Computed values

Compound, Space group, Method, Volume [Å³ per atom], lab value
Sn, C2/m, r²SCAN, 36.8, Sn (I41/amd): volume = 27.05 Å³/atom (diffraction)